crystal & symmetry & case & theory & remark & result & measured \\
\hline
CoCu4Sn & F-43m & - & DFT-PBEsol & not the ground state & lowest q = 0 optical phonon frequency ν_opt (minus sign if imaginary) 34.12 cm⁻¹ & - \\
Ga5P4As & Imm2 & - & GFN1-xTB (tight binding) & without LO-TO splitting & maximum zone-center phonon frequency (no LO-TO splitting) 338 cm⁻¹ & - \\
cubic Cu2LuMg & #225 & - & DFT-HSE06 & - & DOS near E_F (about ±0.2 eV) 0.591 states/eV per atom; average Fermi velocity 6.473 10⁵ m/s; Voigt–Reuss–Hill shear modulus 23.18 GPa; isotropic Young's modulus in the Voigt–Reuss–Hill (VRH) scheme 62.72 GPa; elastic constant C11 99.72 GPa; elastic constant C12 56.62 GPa & - \\
Mg2SiGeO6 & R3 & - & DFT-PBEsol & - & hole conductivity effective mass (directional harmonic mean) 2.128 m₀; Voigt–Reuss–Hill shear modulus 111.6 GPa; isotropic Young's modulus in the Voigt–Reuss–Hill (VRH) scheme 279.8 GPa; ω_max(Γ) of the simulation cell 729.4 cm⁻¹; mixing energy relative to MgGeO3 and MgSiO3 in the R-3 structure 5.590 meV per atom; Poisson's ratio from the Hill-averaged bulk and shear moduli 0.253 & - \\
cubic Pt3Rh & #221 & - & AM05 & - & DOS near E_F (about ±0.2 eV) 1.749 states/eV per atom; average Fermi velocity 3.590 10⁵ m/s & - \\
BN & P-6m2 & +1.5% uniaxial strain along [0001], other dimensions held & r2SCAN+rVV10 & - & mean nearest-neighbour distance 1.444 angstrom; minimum distance from B to its nearest neighbors 1.444 angstrom; largest B–ligand distance in the first coordination shell 1.444 angstrom & - \\
cubic Hf4GeC3 & #221 & - & MS2 & - & volume 14 Å^3/atom & - \\
orthorhombic PdAs2 & #58 & - & PET-MAD-S 1.6 (machine-learned potential) & - & volume 19 Å^3/atom & PdAs2 (Pa-3): volume 17.87 Å³/atom (diffraction) \\
rhombohedral Zn4Cd3S7 & #160 & - & r2SCAN+rVV10 & - & formation enthalpy -0.9 eV atom⁻¹ & - \\
tetragonal In2RbCsO4 & #82 & - & MACE-MPA-0 (machine-learned potential) & - & volume 21 Å^3/atom & - \\
Pb3SnSe4 & R-3m & - & DFT-r2SCAN & - & formation enthalpy -0.6 eV atom⁻¹ & - \\
monoclinic Sb4SSeTe4 & #6 & - & rev-vdW-DF2 & - & calculated minimum direct energy gap 0.457 eV & - \\
Ba3Sc4O9 & R-3 & - & DFT-PBEsol & doubtful & m_e* 1.62 m₀ & - \\
cubic PdScAs & #216 & - & r2SCAN0 & - & calculated minimum direct energy gap 1.859 eV & - \\
orthorhombic Zn3PbSeTe3 & #25 & - & DFT-r2SCAN & - & m_e* 0.26 m₀ & - \\
rhombohedral PbIn2CdCl6 & #146 & - & PET-MAD-S 1.6 (machine-learned potential) & - & lowest q = 0 optical phonon frequency ν_opt (minus sign if imaginary) 29.69 cm⁻¹ & - \\
tetragonal FeLu3Sb & #123 & with the lattice vectors of La3FeSb & DFT-HSE06 & - & DOS near E_F (about ±0.2 eV) 0.902 states/eV per atom & - \\
orthorhombic InSbS3 & #36 & with the lattice vectors of InAsS3 & rVV10 & - & calculated E_gap 0.5 eV & - \\
monoclinic ZnMg2AsClI2 & #6 & - & DFT-r2SCAN & - & m_e* 0.27 m₀ & - \\
orthorhombic Al2ZrZn3Ir6 & #71 & -1.5% (100) biaxial strain & HISS & - & volume 14 Å^3/atom & - \\
orthorhombic Ca2GeAl & #63 & - & DFT-PBEsol & without LO-TO splitting & maximum zone-center phonon frequency (no LO-TO splitting) 335 cm⁻¹ & - \\
rhombohedral NiCoLa2O6 & #148 & - & DFT-r2SCAN & - & density ρ 7.193 g/cm3; mean nearest-neighbour distance 2.013 angstrom; cell length a 5.477 angstrom; cell parameter along the c axis 13.10 angstrom; mean interatomic distance between nickel and its 6 nearest neighbouring atoms 1.996 angstrom; mean interatomic distance between cobalt and its 6 nearest neighbouring atoms 1.896 angstrom & - \\
Ag2HgSnS3Se & Cm & +2% uniaxial strain along [010] & r2SCAN+SOC & - & volume 26 Å^3/atom & - \\
θ-MnN & - & - & WC & - & DOS near E_F (about ±0.4 eV) 0.450 states/eV per atom; maximum site-projected spin moment 3.071 μ_B & MnN (theta-MnN, tetragonally distorted NaCl type, I4/mmm): ordered moment 3.3 μB (for Mn, 300 K, neutron powder diffraction) \\
trigonal AlIn5N4As2 & #156 & - & PET-OMat-S (machine-learned potential) & - & elastic constant C44 24.59 GPa; Poisson's ratio from the Hill-averaged bulk and shear moduli 0.366; estimated Vickers hardness (empirical correlation) 3.715 GPa; v_L (polycrystal) 4.426 km/s; polycrystalline shear wave velocity 2.037 km/s; Debye temperature from elastic constants 256.8 K & - \\
A15 Mo3Al & Pm-3n & - & WC & - & lowest q = 0 optical phonon frequency ν_opt (minus sign if imaginary) 165.7 cm⁻¹ & - \\
rhombohedral AlGa4Sb5 & #160 & - & PET-MAD-S 1.6+D3(BJ) (machine-learned potential) & - & lowest q = 0 optical phonon frequency ν_opt (minus sign if imaginary) 32.56 cm⁻¹; average lattice thermal conductivity at 300 K 38.28 W/m·K; κ_L (⊥ c, 300 K) 41.57 W/m·K; κ_L along the c axis at 300 K 31.72 W/m·K; mean phonon thermal conductivity κ_ph at 300 K, excluding phonon-isotope scattering 39.03 W/m·K & - \\
hexagonal Hf4AsSnN2 & #187 & with the lattice vectors of Hf4AuSnN2 & DFT-HSE06 & - & calculated E_gap 0.0 eV & - \\
tetragonal VTaLa2O8 & #119 & - & DFT-PBEsol & - & polycrystalline shear wave velocity 2.458 km/s; Debye temperature from elastic constants 329.7 K & - \\
triclinic Cs2Sb2SSe3 & #1 & - & DFT-PBEsol & - & m_e* 0.62 m₀ & - \\
cubic PdCuY2 & #225 & - & PET-MAD-S 1.6 (machine-learned potential) & - & lowest q = 0 optical phonon frequency ν_opt (minus sign if imaginary) 86.00 cm⁻¹ & - \\
tetragonal InRuSc2 & #123 & at 4.5 gigapascals & DFT-PBEsol & - & DOS near E_F (about ±0.2 eV) 0.360 states/eV per atom; average Fermi velocity 5.423 10⁵ m/s & - \\